Simulation summary

According to r2SCAN meta-GGA, Co23Rh24PdAs24 [Pm] has an E$_f$ of -0.25 eV atom⁻¹.

At the r²SCAN+rVV10 level, PbCd2I6 [R-3] shows an E$_f$ of -0.71 eV atom⁻¹.

According to r2SCAN meta-GGA, tetragonal Zn$_5$Al$_4$ [I4/mmm] has an E$_f$ of 0.04 eV atom⁻¹.

At the r2SCAN meta-GGA level, monoclinic RbScSnO$_4$ [Pm] shows an E$_f$ of -2.51 eV atom⁻¹.

According to r2SCAN meta-GGA, tetragonal Ni$_6$AlTe$_2$ [I4mm] has an E$_f$ of -0.26 eV atom⁻¹.

According to r2SCAN meta-GGA, monoclinic Mg$_3$HfCu$_8$H [Cm] has an E$_f$ of -0.12 eV atom⁻¹.

According to r2SCAN meta-GGA, cubic Mn$_{15}$Ni$_{16}$Zn [Fm-3m] has an E$_f$ of -0.29 eV atom⁻¹.

According to r2SCAN meta-GGA, monoclinic Sc$_5$O$_7$ [C2/m] has an E$_f$ of -3.69 eV atom⁻¹.

In the lab, BaS (Fm-3m) shows a formation enthalpy of -111.1 kcal/mol (alternative value). According to r2SCAN meta-GGA, rock salt BaS [Fm-3m] has an E$_f$ of -2.43 eV atom⁻¹.

When LiNO3 (R-3c) is measured, the formation enthalpy is -482.9 kJ/mol (298.15 K, National Bureau of Standards evaluation of thermochemical measurements). According to r²SCANh, LiNO3 [No. 167] (spin polarisation off) has an E$_f$ of -1.01 eV atom⁻¹.

At the r2SCAN meta-GGA level, monoclinic IrCu$_{47}$Sn$_{16}$ [Cm] shows an E$_f$ of 0.03 eV atom⁻¹.

At the r2SCAN meta-GGA level, hexagonal MgRh$_6$Si$_4$ [P-6m2] shows an E$_f$ of -0.85 eV atom⁻¹.